ScZnSn intermetallic (space group Pnma), neutral antisite Zn on the Sn sublattice, vs. pure elements, 24 atoms/cell / r²SCAN+SOC (remark: doubtful: it includes the strain energy of another functional's geometry) / energy of formation: 0.14 eV
SnTiO3, sheet / GGA-PBEsol / E_vac − E_CBM: 3.18 eV
platinum sulfide (PtS2) (space group C2/m) / rev-vdW-DF2 / cell volume per atom: 19.0 Å³ per atom [measured: PtS2 (P-3m1): volume = 18.26 Å³/atom (diffraction)]
CsO4Br (space group I41/amd), neutral O vacancy, 24-atom cell / DSH / calculated largest Eg near the Fermi energy: 8.213 eV / calculated electronic gap between occupied and empty levels: 8.213 eV
tungsten iron phosphide (W2Fe3P) (space group P63/mmc), (10-10) surface plane, t_film = 4.1 Å / GGA-PBEsol / workfunction: 4.83 eV
ordered AlP0.75As0.25 (space group Pmm2), neutral antisite As on the P sublattice (site 1 of 2), vs. pure elements, 32 atoms/cell / SG4 / energy of formation: 0.31 eV
calcium bismuth selenide (Ca2Bi2Se5) (space group P-3m1), Bi-site Mg, 1 of 8 replaced / DFT-LDA (remark: doubtful) / net μ_spin per cell: 0.001 μ_B / largest local magnetic moment (spin contribution): 0.000 μ_B
vanadium manganese germanide (V5Mn6Ge) (space group Cmmm), (010) surface plane, t_film = 18.1 Å / r²SCAN (remark: doubtful) / workfunction: 4.65 eV
platinum indium fluoride (PtInF6) (space group C2/m) / MVS (remark: doubtful: the average over energy may be far from the value at the Fermi level itself, and can even change the other way) / average DOS within approximately ±0.2 eV of the Fermi level: 0.639 states/eV per atom
Ba6PdAu2Ag intermetallic (space group R3), neutral antisite Ag on the Au sublattice (next to 6 Ba and 1 Pd), vs. pure elements, 30 atoms/cell / vdW-DF-cx (remark: doubtful: it includes the strain energy of another functional's geometry) / energy of formation: 0.97 eV
delafossite InAgO2 (space group R-3m), Ag-site Ta, 1 of 7 replaced / DD-r²SCANH / calculated largest Eg near the Fermi energy: 0.620 eV / calculated electronic gap between occupied and empty levels: 0.620 eV / net μ_spin per cell: 2 μ_B [measured: undoped InAgO2 (α, delafossite, R-3m): band gap = 1.9 eV]
Na3Bi (space group P-3c1), Ge substituting for Bi, 1 in 6 / AM05 / calculated electronic gap between occupied and empty levels: 0.000 eV
tantalum niobium vanadium nitride (TaNbVN3) (space group P3m1) / PET-OMAD-S (machine-learned potential) / heat of formation: -1.33 eV/atom
Sc3Au2Cu intermetallic (space group P4/mmm) / SevenNet-0 (machine-learned potential) / bulk modulus K: 97 GPa
kagome-staircase V2Ni3O8, Ni-site In (site 2 of 2), 1 of 6 replaced / HSE / calculated largest Eg near the Fermi energy: 2.560 eV / calculated electronic gap between occupied and empty levels: 0.175 eV / net μ_spin per cell: 9 μ_B / largest local magnetic moment (spin contribution): 1.713 μ_B [measured: undoped V2Ni3O8 (Kagome staircase, Cmce): band gap = 2.29 eV (single crystal, 300 K, optical absorption)]
cobalt hafnium silicide (Co2HfSi2) (space group I4/mmm), Hf-site Li, 1 of 5 replaced / GGA-PBEsol / ΔE_sub: 2.19 eV